DFT results

DFT-PBEsol gives h-ScRuSi a shear modulus of elasticity of 104 GPa and an elastic modulus (E) of 260 GPa. r²SCAN+rVV10 gives C4P2F12 (P-1, triclinic) a shear modulus of elasticity of 6 GPa and an elastic modulus (E) of 15 GPa. r²SCAN+U predicts that Ba2CuScO4 (P4/mmm, tetragonal) has a shear modulus of elasticity of 37 GPa and an elastic modulus (E) of 100 GPa. DFT-r2SCAN predicts that NbMoN (P4/nmm) has a shear modulus of elasticity of 172 GPa and an elastic modulus (E) of 435 GPa. DFT-r2SCAN predicts that BiIn3Te2 (I4/mmm, tetragonal) has a shear modulus of elasticity of 23 GPa and an elastic modulus (E) of 59 GPa. DFT-r2SCAN gives NiAs-type NbS (P63/mmc, hexagonal) a shear modulus of elasticity of 104 GPa and an elastic modulus (E) of 263 GPa. DFT-r2SCAN predicts that Zr2ReIn (Fm-3m) has a shear modulus of elasticity of 51 GPa and an elastic modulus (E) of 137 GPa. DFT-r2SCAN gives Sc5Rh2Ga4 (Pbam, orthorhombic) a shear modulus of elasticity of 47 GPa and an elastic modulus (E) of 122 GPa. DFT-r2SCAN gives Hf2VFeAl2 (Amm2, orthorhombic) a shear modulus of elasticity of 79 GPa and an elastic modulus (E) of 197 GPa. r²SCAN+rVV10 predicts that beta-GeTe has a shear modulus of elasticity of 48 GPa and an elastic modulus (E) of 111 GPa. Measurements on GeTe (R3m) find a shear modulus of 23.4 GPa (ultrasonic pulse-echo time of flight) and a Young's modulus of 50.9 GPa (resonant ultrasound spectroscopy at room temperature). r²SCAN+rVV10 predicts that Sr3In3Al (Imm2, orthorhombic) has a shear modulus of elasticity of 22 GPa and an elastic modulus (E) of 53 GPa. DFT-r2SCAN predicts that RaHfO3 (Pm-3m, cubic) has a shear modulus of elasticity of 108 GPa and an elastic modulus (E) of 267 GPa. DFT-r2SCAN gives TiNb3S6 (P6322) a shear modulus of elasticity of 71 GPa and an elastic modulus (E) of 170 GPa. r²SCAN+rVV10 predicts that Co2Ta9S6 (P-62m, hexagonal) has a shear modulus of elasticity of 65 GPa and an elastic modulus (E) of 170 GPa. DFT-r2SCAN gives m-ZrO2 a shear modulus of elasticity of 92 GPa and an elastic modulus (E) of 237 GPa. In the lab, it shows a shear modulus of 97 GPa (monoclinic, polycrystal, extrapolated to zero porosity) and a Young's modulus of 241 GPa (monoclinic). r²SCAN+rVV10 predicts that Ge3TeS2 (C2/m, monoclinic) has a shear modulus of elasticity of 18 GPa and an elastic modulus (E) of 44 GPa.